When AuBSe2 [I-42d] is calculated with DFT (PBEsol), the extinction coefficient at 193 nm is 1.903.
When CuIrO3 [C2/m] is calculated with hybrid DFT (HSE06), the calculated band gap is 0.00 eV.
We ran B3LYP on Mg6Cd2S5Te3 [P3m1] (+1% biaxial (0001) strain at constant perpendicular cell length) and found that its calculated band gap is 1.76 eV.
We ran DFT (PBEsol) on BiSnAg2Au [P3m1] and found that its calculated band gap is 0.00 eV.
We ran DFT (PBEsol) on Cu2Ni2NbTi [P-3m1] (at the lattice parameters of TiNbNi2Zn2) and found that its density of states within about 0.2 eV of the Fermi level is 0.982 states/eV per atom.
When Zn4FeHf5 [P4/mmm] is calculated with DFT (r2SCAN), the energy of formation is -0.22 eV per atom.
When TiGeO4 [I-4] is calculated with hybrid DFT (HSE06), the calculated smallest direct gap is 6.339 eV, the shear modulus (Hill average) is 13.82 GPa, the Young's modulus (Hill average) is 30.86 GPa, the elastic constant C11 is 42.63 GPa, the elastic constant C12 is -16.83 GPa and the elastic constant C13 is 7.97 GPa.
We ran DFT (r2SCAN) on NbTaAl2O8 [Pnc2] (external pressure of 12 GPa) (remark: doubtful) and found that its mean electron mass is 1.17 electron masses.
We ran v2-sregTM on Co3Si [P6_3/mmc] and found that its density of states within about 0.2 eV of the Fermi level is 0.949 states/eV per atom.
We ran MS-B86bl on Sn2HfTe6 [C2/m] (remark: doubtful) and found that its density of states within about 0.2 eV of the Fermi level is 0.468 states/eV per atom.
When indium monoantimonide (InSb) [Cmcm] (external pressure of 1 GPa) is calculated with hybrid DFT (HSE06), the density of states within about 0.4 eV of the Fermi level is 0.313 states/eV per atom.
When SnInPd [R3m] is calculated with revTPSS (remark: doubtful: it includes the strain energy of another functional's geometry), the energy of formation is -0.26 eV per atom.
We ran MACE-MPA-0 (machine-learned potential) on BaGe3O4 [P-62c] and found that its energy of formation is -1.77 eV per atom.
When SbSc3S4Te2 [Cm] is calculated with DFT (PBEsol), the volume is 31.2 Å³ per atom.
We ran HSEsol+SOC on Ti2NiTe4 [C2/m] and found that its density of states within about 0.2 eV of the Fermi level is 0.284 states/eV per atom.
We ran DFT (r2SCAN) on Cu2BaO2 [I4_1/amd] (-1.5% (110) biaxial strain) and found that its calculated smallest direct gap is 1.512 eV.
When HfTe [I4_1md] is calculated with DFT (r2SCAN), the lattice constant a is 3.784 Å, the lattice constant c is 13.08 Å, the density is 10.86 g/cm³ and the mean distance to the nearest neighbour is 2.887 Å.
In the lab, ZnS (P63mc) shows a volume of 19.81 Å³/atom (4-layer polytype, diffraction). When 4H-zinc(II) sulfide [P6_3mc] (initial structure: P63mc) is calculated with PET-OMat-S (machine-learned potential), the volume is 20.2 Å³ per atom.
When beta-lithium orthophosphate (ε_[100] = -1%, uniaxial) is calculated with DFT (PBEsol), the longest distance from P to its first shell of neighbours is 1.555 Å and the mean transverse strain is 0.294 %.
We ran DFT (PBEsol) on TiMgBr6 [R-3] and found that its hole mass (harmonic mean over directions) is 0.570 m_e, its shear modulus (Hill average) is 18.01 GPa, its Young's modulus (Hill average) is 43.70 GPa, its elastic constant C11 is 44.40 GPa and its elastic constant C12 is 9.13 GPa.
When CoTa5Si2 [P-4m2] is calculated with DFT (PBEsol), the elastic constant C33 is 450.9 GPa, the elastic constant C44 is 51.81 GPa, the Poisson's ratio (Hill average) is 0.324, the longitudinal speed of sound in a polycrystal is 4.897 km/s, the transverse speed of sound in a polycrystal is 2.501 km/s and the elastic Debye temperature is 335.4 K.
We ran evGW0@r²SCAN on AgRb5O2Te [P4/mmm] and found that its calculated band gap is 2.67 eV.
When VNbLi2Te4 [P-6m2] is calculated with DFT (PBEsol), the elastic Debye temperature is 279.9 K.
When Ba2AuP [R3m] is calculated with PET-OMat-S (machine-learned potential) (remark: without LO-TO splitting), the top optical phonon is 193 cm⁻¹.
We ran MACE-MPA-0 (machine-learned potential) on Ni7Pd5 [Cmmm] and found that its energy of formation is 0.05 eV per atom.
When unstrained TiO2 (anatase, I41/amd) is measured, the hole mass is 0.8 m_e. We ran SCAN on brookite titanium(IV) oxide [Pbca] (+4.5% [010]/[001] shear strain) and found that its hole mass (harmonic mean over directions) is 1.584 m_e.
When Rh4VNb3 [I4/mmm] is calculated with HISS, the calculated band gap is 0.00 eV.
When Mg3CdO4 [Pmm2] is calculated with hybrid DFT (HSE06), the onset of strong absorption (10 per μm) is 4.454 eV, the reflectance at 589 nm is 7.170 %, the refractive index at 589 nm is 1.731, the extinction coefficient at 589 nm is 0.000, the refractive index at 193 nm is 1.763 and the extinction coefficient at 193 nm is 0.294.
We ran PET-MAD-S 1.6 (machine-learned potential) on CuAg3F8 [R-3m] and found that its elastic constant C44 is 25.58 GPa, its Poisson's ratio (Hill average) is 0.364, its longitudinal speed of sound in a polycrystal is 4.841 km/s, its transverse speed of sound in a polycrystal is 2.239 km/s and its elastic Debye temperature is 322.4 K.
When zirconium titanate (ZrTiO4) [Pmmm] (ε_[010] = +1.2%, uniaxial) is calculated with SevenNet-l3i5 (machine-learned potential), the volume is 12.2 Å³ per atom.
When Lu4CGa2 [I4/mmm] is calculated with vdW-DF-cx, the calculated band gap is 0.00 eV.
We ran HISS on Co3MnHf2 [P6_3/mmc] (remark: not the ground state) and found that its net moment is 1.02 μB per atom.